1. wolframite-type TaGaO4, (001)-oriented surface, film thickness 7.4 Å: DFT-HSE06 theoretical bandgap 4.6 eV; vs measured: bulk TaGaO4 (P2/c): band gap = 4.61 eV (powder, diffuse reflectance)
2. ordered In0.5Ga0.5S (#15): DFT-HSE06 theoretical bandgap 1.2 eV
3. WLuBa2O6 (#225), (110)-oriented surface, film thickness 5.9 Å: DFT-HSE06 theoretical bandgap 0.0 eV
4. AlCu2, slab model of the (10-10) surface, approx. thickness: 11 Å, orientation: {211} (parent cubic basis): DFT-HSE06 theoretical bandgap 0.0 eV
5. ordered Hf0.5Ti1.5Pd2InSb (#5): N12 theoretical bandgap 0.4 eV
6. ZnLiFrPo2 (#119), (100)-oriented surface, film thickness 4.6 Å: r2SCAN+D3(BJ)-ATM theoretical bandgap 1.6 eV
7. Zn4Pd2Pt3 (#164), (11-20)-oriented surface, film thickness 6.4 Å: BLYP theoretical bandgap 0.0 eV
8. SnK2F6 (#164): r2SCANh theoretical bandgap 7.3 eV
9. Sn2PbS2Se (#36), (100)-oriented surface, film thickness 11.3 Å: DFT-HSE06 theoretical bandgap 1.3 eV
10. InAu2Lu2 (#127), (100)-oriented surface, film thickness 11.6 Å: DFT-HSE06 theoretical bandgap 0.0 eV
11. NiPtCoFe (#160), (11-20)-oriented surface, film thickness 7.8 Å: DFT-HSE06 theoretical bandgap 0.0 eV
12. Cd2ZnSe3 (Imm2): DFT-HSE06 theoretical bandgap 1.7 eV; vs measured: Cd2ZnSe3 (alloy, P63mc): band gap = 1.99 eV (295 K, photoluminescence)